First-principles data

compound & space group & system & method & remark & result & measured \\
\hline
RbFePBr & Cc & uniaxially strained by +3% along [001], zero transverse strain & DFT-PBEsol & doubtful & density of states N(E) averaged over approximately E$_{F}$ ± 0.2 eV 0.665 states/eV per atom; E(ε) − E(0) 6.516 meV/atom; σ (uniaxial, tension positive) 2.599 GPa & - \\
TiIrSi2 & Pmmm & - & DFT-PBEsol & - & density of states N(E) averaged over approximately E$_{F}$ ± 0.2 eV 0.541 states/eV per atom; average band velocity magnitude at E$_{F}$ 4.314 10⁵ m/s; G$_{VRH}$ 35.81 GPa; Young's modulus E in the Hill approximation 101.5 GPa; isotropic Poisson ratio (VRH) 0.417; speed of sound (longitudinal, polycrystalline) 5.249 km/s & - \\
rock-salt tungsten carbide & - & under biaxial strain of -1% in the (110) plane & DFT-PBEsol & - & density of states N(E) averaged over approximately E$_{F}$ ± 0.2 eV 0.513 states/eV per atom; E(ε) − E(0) 3.997 meV/atom; mean in-plane stress (negative in compression) -6.830 GPa & - \\
ZnSnN2 & P-6m2 & +2% uniaxial strain along [1-100] & PBEsol+D3(BJ) & doubtful & density of states N(E) averaged over approximately E$_{F}$ ± 0.2 eV 0.109 states/eV per atom & - \\
Ta$_{5}$C$_{3}$Si$_{2}$ & C2/m & at p = 3 GPa & DFT (LDA) & - & density of states N(E) averaged over approximately E$_{F}$ ± 0.2 eV 0.385 states/eV per atom & - \\
PdHgPb4 & I422 & - & DFT-r2SCAN & - & density of states N(E) averaged over approximately E$_{F}$ ± 0.2 eV 0.394 states/eV per atom & - \\
CoAl$_{2}$ & I4/mmm & - & DFT-PBE & - & density of states N(E) averaged over approximately E$_{F}$ ± 0.2 eV 0.493 states/eV per atom; average band velocity magnitude at E$_{F}$ 3.210 10⁵ m/s; G$_{VRH}$ 64.95 GPa; Young's modulus E in the Hill approximation 169.1 GPa; isotropic Poisson ratio (VRH) 0.302 & - \\
WReO$_{6}$ & P4/mmm & - & revTPSS & - & density of states N(E) averaged over approximately E$_{F}$ ± 0.2 eV 0.169 states/eV per atom & - \\
NbN & P63mc & at 3 GPa & DFT-PBE & - & density of states N(E) averaged over approximately E$_{F}$ ± 0.2 eV 0.299 states/eV per atom; average band velocity magnitude at E$_{F}$ 3.319 10⁵ m/s & - \\
ZrTi2NiSi4 & Pmm2 & - & DFT-r2SCAN & - & density of states N(E) averaged over approximately E$_{F}$ ± 0.2 eV 0.611 states/eV per atom & - \\
Sc2Ga & P63/mmc & - & DFT-r2SCAN & - & density of states N(E) averaged over approximately E$_{F}$ ± 0.2 eV 1.293 states/eV per atom & - \\
ZnGeAl & P4mm & in the unit cell of ZnLiAl & DFT-PBE & doubtful & density of states N(E) averaged over approximately E$_{F}$ ± 0.2 eV 0.378 states/eV per atom; average band velocity magnitude at E$_{F}$ 10.37 10⁵ m/s & - \\
Sr$_{2}$HgH$_{6}$ & I4/mmm & - & DFT-r2SCAN & - & density of states N(E) averaged over approximately E$_{F}$ ± 0.2 eV 0.013 states/eV per atom & - \\
SrHfP2 & R-3m & - & WC & - & density of states N(E) averaged over approximately E$_{F}$ ± 0.2 eV 0.153 states/eV per atom; average band velocity magnitude at E$_{F}$ 5.916 10⁵ m/s & - \\
HfZrCN & R3m & - & DFT-PBE & - & density of states N(E) averaged over approximately E$_{F}$ ± 0.2 eV 0.240 states/eV per atom; average band velocity magnitude at E$_{F}$ 8.534 10⁵ m/s & - \\
B$_{3}$AlN$_{2}$Sb$_{2}$ & Pmm2 & - & DFT-PBEsol & - & density of states N(E) averaged over approximately E$_{F}$ ± 0.2 eV 0.201 states/eV per atom & - \\
Cu$_{5}$Co$_{3}$ & P-6m2 & - & DFT-PBEsol & - & density of states N(E) averaged over approximately E$_{F}$ ± 0.2 eV 1.239 states/eV per atom; spin polarisation near the Fermi level -74.82 %; maximum atom-resolved spin moment 1.660 Bohr magnetons & - \\
Zn$_{6}$SnPbO$_{2}$ & Fm-3m & - & DFT (LDA) & - & density of states N(E) averaged over approximately E$_{F}$ ± 0.2 eV 0.393 states/eV per atom & - \\
GaN (gallium(III) nitride) & Fm-3m & in the unit cell of ScN & DFT-r2SCAN & doubtful & density of states N(E) averaged over approximately E$_{F}$ ± 0.2 eV 0.050 states/eV per atom & - \\
CsCl-type RuSi & Pm-3m & - & revPBE & doubtful & density of states N(E) averaged over approximately E$_{F}$ ± 0.2 eV 0.138 states/eV per atom & - \\
KCrF$_{3}$ (potassium chromium trifluoride) & Pm-3m & at p = 2 GPa & DFT-PBEsol & - & density of states N(E) averaged over approximately E$_{F}$ ± 0.2 eV 0.177 states/eV per atom; spin polarisation near the Fermi level 100 %; maximum atom-resolved spin moment 3.505 Bohr magnetons & KCrF3 (monoclinic perovskite (I112/m), C2/m) at ambient pressure: ordered moment 3.34 μB (for Cr, 10 K, neutron powder diffraction) \\
TaMoS$_{4}$ & P-6m2 & +2.4% equibiaxial strain in (0001), other strain components zero & DFT (LDA) & - & density of states N(E) averaged over approximately E$_{F}$ ± 0.2 eV 0.410 states/eV per atom & - \\
AuBi$_{3}$ & Pm-3m & - & DFT-PBE & doubtful & density of states N(E) averaged over approximately E$_{F}$ ± 0.2 eV 0.559 states/eV per atom; average band velocity magnitude at E$_{F}$ 5.823 10⁵ m/s; energy per atom referenced to the Fm-3m structure 10.85 meV/atom & - \\
Ru$_{2}$CoAl$_{3}$ & P-3m1 & - & WC & - & density of states N(E) averaged over approximately E$_{F}$ ± 0.2 eV 0.704 states/eV per atom & - \\
La2FeAlO6 & Pmmm & - & r2SCAN+rVV10 & - & density of states N(E) averaged over approximately E$_{F}$ ± 0.2 eV 0.110 states/eV per atom; spin polarisation near the Fermi level -26.54 % & - \\
MoVN2 & P-6m2 & - & DFT (LDA) & - & density of states N(E) averaged over approximately E$_{F}$ ± 0.2 eV 0.409 states/eV per atom; average band velocity magnitude at E$_{F}$ 3.615 10⁵ m/s & - \\
MoRuSi & F-43m & - & DFT-PBE & doubtful & density of states N(E) averaged over approximately E$_{F}$ ± 0.2 eV 0.130 states/eV per atom & - \\
L12 trinickel aluminide & - & at p = 16 GPa & DFT-PBE & - & density of states N(E) averaged over approximately E$_{F}$ ± 0.2 eV 0.877 states/eV per atom; average band velocity magnitude at E$_{F}$ 2.434 10⁵ m/s; spin polarisation near the Fermi level -29.44 %; maximum atom-resolved spin moment 0.216 Bohr magnetons & Ni3Al (cubic Cu3Au type (L1_2), Pm-3m) at ambient pressure: ordered moment 0.075 μB (for Ni, magnetisation) \\
ordered In$_{0.5}$Ga$_{0.5}$AlSe$_{3}$ & P-3m1 & - & DFT-PBEsol & - & density of states N(E) averaged over approximately E$_{F}$ ± 0.2 eV 0.349 states/eV per atom & - \\
ordered NiP$_{0.5}$As$_{0.5}$ & C2/m & under biaxial strain of +1.6% in the (100) plane & DFT-PBEsol & - & density of states N(E) averaged over approximately E$_{F}$ ± 0.2 eV 0.475 states/eV per atom; E(ε) − E(0) 5.565 meV/atom; mean in-plane stress (negative in compression) 4.206 GPa & - \\
TiAl & P4/nmm & - & r2SCAN+rVV10 & - & density of states N(E) averaged over approximately E$_{F}$ ± 0.2 eV 0.857 states/eV per atom; average band velocity magnitude at E$_{F}$ 3.654 10⁵ m/s & - \\
La2NiTiS6 & Fm-3m & - & DFT-r2SCAN & - & density of states N(E) averaged over approximately E$_{F}$ ± 0.2 eV 0.312 states/eV per atom & - \\